Computed values

compound, space group, case, functional, result, measured
tetragonal RbLiSe, "P4/nmm, tetragonal", -, HSE06 hybrid DFT, computed minimum vertical band gap 3.370 eV, -
BaAl2O4, C2, "-3.6% uniaxial strain along [001], other dimensions held", HISS, computed minimum vertical band gap 7.135 eV, "BaAl2O4 (P63): optical gap 6.5 eV (roughly, at 10 K, by ultraviolet excitation spectroscopy, on a powder)"
Cd3Hg2Zn3S8, P3m1, -1% biaxial strain in the (0001) plane, r2SCAN0, computed minimum vertical band gap 2.498 eV, -
Ge2BiSbSe5, Cm, +0.5% uniaxial strain along [100], HSE06 hybrid DFT, computed minimum vertical band gap 0.572 eV; strain energy 0.089 meV/atom; uniaxial stress σ (positive in tension) 0.233 GPa, -
1T-HfS2, P-3m1, -1.5% uniaxial strain along [11-20], QSGW, computed minimum vertical band gap 3.126 eV, -
tetragonal AgZnAsS4, "I-4, tetragonal", -, revPBE0, computed minimum vertical band gap 3.590 eV, -
monoclinic Cs5K3S2Se2, "Cm, monoclinic", -2.4% uniaxial strain along [100], MS0, computed minimum vertical band gap 2.601 eV, -
orthorhombic CdSnPAs, "I212121, orthorhombic", -1% biaxial strain in the (100) plane, r2SCAN+D3(BJ)-ATM, computed minimum vertical band gap 0.428 eV, -
tetragonal Ba2MgS2Br2, "I4/mmm, tetragonal", "+2% biaxial strain in the (100) plane, other dimensions held", DFT-LDA, computed minimum vertical band gap 2.549 eV, -
monoclinic Al2Ge2O7, "C2/m, monoclinic", -, B3LYP+SOC, computed minimum vertical band gap 6.067 eV, -
orthorhombic BeZn3S2Se2, "Cmm2, orthorhombic", -, B3PW91, computed minimum vertical band gap 3.556 eV, -
orthorhombic Al2S3, "Pbcn, orthorhombic", on the lattice of Ga2S3, vdW-DF-C09, computed minimum vertical band gap 2.706 eV, unstrained Al2S3 (P61): band gap 4.1 eV